Calculated properties

crystal & symmetry & experiment & theory & remark & result \\
\hline
Ni(O2)F & C2221 & - & r2SCAN+U & - & bulk modulus 94 GPa \\
CaCu3Al2 & Cmcm & - & DFT-r2SCAN & - & volume 17 Å³/atom \\
MgHfB4 & P6/mmm & - & DFT-r2SCAN & - & states at the Fermi level 0.11 per eV per atom \\
LaTaNbGe2 & I-4m2 & - & DFT-r2SCAN & - & resistivity times mean free path along worst axis 55.7 ×10⁻¹⁶ Ω m² \\
La6P3TeSe2 & C2/m & - & r2SCAN+rVV10 & metallic, and in good metals electrons carry most of the heat & bulk over shear modulus 1.78; longitudinal sound speed 4.70 km/s; transverse sound speed 2.66 km/s; mean sound speed 2.96 km/s; Debye temperature 288 K; minimum lattice thermal conductivity 0.59 W/(m K) \\
YAc(CN2)3 & R3 & - & DFT-r2SCAN & - & mean electron effective mass 1.50 m_e \\
Na2SrAl4Si4O16 & Iba2 & - & DFT-r2SCAN & - & hydrostatic bulk modulus 68.1 GPa \\
CaMn3Al9 & C2/m & - & DFT-r2SCAN & - & mean Bader charge (Ca) 1.32 e; mean Bader charge (Mn) -1.10 e; mean Bader charge (Al) 0.22 e \\
BiMgTaO5 & Pbca & - & DFT-r2SCAN & - & mean Bader charge (Bi) 1.94 e; mean Bader charge (Mg) 1.77 e; mean Bader charge (Ta) 3.00 e; mean Bader charge (O) -1.34 e \\
KLiPbF6 & P-31c & - & DFT-r2SCAN & - & electron mass (in the ab plane) 1.1 m_e; electron mass (along c) 1.7 m_e \\
Ca7Tl3N2 & Cmmm & - & DFT-r2SCAN & - & plasma frequency 3.18 eV; rms Fermi velocity 4.83 ×10⁵ m/s; resistivity times mean free path 24.4 ×10⁻¹⁶ Ω m²; lowest plasma frequency 1.84 eV; highest plasma frequency 4.41 eV; resistivity times mean free path along best axis 14.3 ×10⁻¹⁶ Ω m² \\
Li4MnCl6F & I-4m2 & - & r2SCAN+U & - & energy above hull 53 meV/atom; density 2.01 g/cm³ \\
PbZr3O4F6 & Fm-3m & - & DFT-r2SCAN & - & gap slope with pressure -16.5 meV/GPa; theoretical gap slope with log volume 2.87 eV; theoretical least direct gap slope with log volume -0.04 eV; hydrostatic bulk modulus 175 GPa \\
C22H18Cu4I4N4S2 & P-1 & - & r2SCAN+rVV10 & - & mean Bader charge (N) -1.30 e; mean Bader charge (H) 0.07 e; mean Bader charge (Cu) 0.43 e; mean Bader charge (C) 0.17 e; mean Bader charge (S) 0.09 e; mean Bader charge (I) -0.43 e \\
Hf3VZn8 & R3m & - & DFT-r2SCAN & - & net magnetic moment 0.1 μB/atom \\
CaLaSbTe & R3m & - & r2SCAN+rVV10 shifted to the HSE06 gap & - & refractive index at long wavelengths 3.09; electronic permittivity 9.53; refractive index at 589 nm 3.69; birefringence at long wavelengths 0.089; birefringence at 589 nm 0.085; onset of direct absorption at 1 per μm 1.53 eV \\
Y3Pd2PtIn3 & P-62m & - & DFT-r2SCAN & metallic, and in good metals electrons carry most of the heat & bulk over shear modulus 3.61; longitudinal sound speed 3.96 km/s; transverse sound speed 1.78 km/s; mean sound speed 2.01 km/s; Debye temperature 214 K; minimum lattice thermal conductivity 0.54 W/(m K) \\
HfTiCo2Sb2 & Pm & - & DFT-r2SCAN & - & gap slope with pressure 4.9 meV/GPa; theoretical gap slope with log volume -0.75 eV; theoretical least direct gap slope with log volume -1.36 eV; hydrostatic bulk modulus 153 GPa \\
Sr2YScSe4 & P2/m & - & r2SCAN+rVV10 & - & unscreened plasma energy of free electrons 3.85 eV; least unscreened plasma energy over polarisations 3.27 eV; lowest plasmon 1.92 eV; width of clear window above plasmon 0.00 eV; sunlight absorbed by an opaque piece 60 %; daylight through a 10 nm film 87 % \\
CsAtCl2 & R-3m & - & r2SCAN+rVV10 & - & mean Bader charge (Cs) 0.86 e; mean Bader charge (At) 0.40 e; mean Bader charge (Cl) -0.63 e \\
HfTi3C2As2 & P3m1 & - & DFT-r2SCAN & - & nearest neighbours (Ti–C) 2.20 Å; nearest neighbours (Hf–C) 2.27 Å; nearest neighbours (Ti–As) 2.60 Å \\
beta′-Mg9Si5 & - & - & DFT-r2SCAN & - & elastic constant (C11) 138 GPa; elastic constant (C12) 34.3 GPa; elastic constant (C13) 18.4 GPa; elastic constant (C33) 142 GPa; elastic constant (C44) 28.6 GPa \\
NaCrP2S7 & C2 & - & DFT-r2SCAN & - & electrons per atom (filled shells, Cr 3d) 4.7; band centre from the valence band top (filled shells, Cr 3d) -1.77 eV; electrons per atom (filled shells, P 3p) 2.8; electrons per atom (filled shells, S 3p) 4.6; band centre from the valence band top (filled shells, S 3p) -2.53 eV \\
Y4Ge2SeS & P2/m & - & DFT-r2SCAN & - & field gradient Vzz (Se) -3.41 ×10²¹ V/m²; field gradient's asymmetry (Se) 0.26; field gradient Vzz (S) -1.44 ×10²¹ V/m²; field gradient's asymmetry (S) 0.24; quadrupole coupling size (S) 2.42 MHz; highest NQR line (S) 1.22 MHz \\
Mg2PtGa6 & C2/m & - & DFT-r2SCAN & - & unscreened plasma energy of free electrons 6.11 eV; least unscreened plasma energy over polarisations 5.26 eV; lowest plasmon 14.66 eV; plasmonic quality −ε1/ε2 at 633 nm 0.47; sunlight absorbed by an opaque piece 28 %; daylight through a 10 nm film 15 % \\
Pd6Cu5P & Immm & - & DFT-r2SCAN & - & absorption of a small sphere in water (400 to 700 nm) 20 μm²/μm³; absorption of a small sphere in water (700 to 1350 nm) 4.5 μm²/μm³ \\
Na2AsS3 & C2/m & - & DFT-r2SCAN & - & volume 24 Å³/atom \\
BaAg3Zn2 & Cmcm & - & DFT-r2SCAN & - & plasma frequency 3.87 eV; rms Fermi velocity 5.48 ×10⁵ m/s; resistivity times mean free path 19.5 ×10⁻¹⁶ Ω m²; lowest plasma frequency 2.78 eV; highest plasma frequency 4.35 eV; resistivity times mean free path along best axis 15.6 ×10⁻¹⁶ Ω m² \\
O & Fmmm & - & DFT-HSE06 & - & sizes of the largest moments within atomic spheres (O) 0.55 μB \\
Ba5(BO3)3F & Pnma & optical gap 5.42 eV (orthorhombic, Sr5(BO3)3F type, single crystal, 80 K, optical absorption) & DFT-r2SCAN & - & theoretical band gap 4.6 eV \\
MgRh2Zn2 & C2/m & - & DFT-r2SCAN & - & interband ε2 (0.5 eV) 53; interband ε2 (0.75 eV) 51; interband ε2 (1 eV) 41; interband ε2 (1.25 eV) 30; interband ε2 (1.5 eV) 23; interband ε2 (2 eV) 17 \\
SrAgTaS4 & P21/m & - & r2SCAN+rVV10 shifted to the HSE06 gap & - & refractive index at 589 nm (along b) 2.53; refractive index at 589 nm (at 15° from c) 2.60; refractive index at 589 nm (at 29° from a) 2.71 \\